DFT results

1. tetragonal SSeZn2 (P-4m2), biaxially strained by +1% in the (001) plane: Stillinger-Weber (force field) strain-induced change in total energy 1.335 meV atom⁻¹, mean in-plane stress σ_∥ (positive = tensile) 0.995 GPa
2. WMo7N8 (P-6m2), -3% uniaxial strain along [1-100]: DFT (PBEsol) average volume per atom 10 Å^3/atom
3. Mg3Hg4S2Se5 (R3m): PET-OMAD-S (machine-learned potential) frequency of the lowest Γ-point optical mode (negative values denote imaginary frequencies) 14.60 cm⁻¹
4. Mg3GaN (Pm-3m): DFT (PBEsol) mass density 3.363 g/cc, average nearest-neighbour interatomic distance 2.307 Å, length of lattice vector a 4.261 Å, Mg-site bond length averaged over the 2 nearest neighbours 2.130 Å
5. α-elemental iron: r2SCAN meta-GGA density of states within about 0.2 eV of the Fermi energy 0.733 states/eV per atom, avg. Fermi velocity v_F 4.538 10⁵ m/s, spin polarization P close to the Fermi level -66.04 %, maximum local spin moment 2.784 μB; vs experimental value: ordered moment 2.2 μB (for Fe, by neutron scattering)
6. tetragonal CaO9Pb2Ta3 (P4/mmm), biaxially strained by +0.5% in the (001) plane: DFT (PBEsol) out-of-plane strain ε_⊥ for the (001) orientation -0.266 %
7. orthorhombic O6Si2Sn (C222): DFT (PBE) (remark: doubtful) harmonic average of the effective mass of holes over crystal directions 1.959 m0
8. LiLaMo2O8 (I-4), at 2 GPa: DFT (PBEsol) calculated VBM–CBM gap 3.5 eV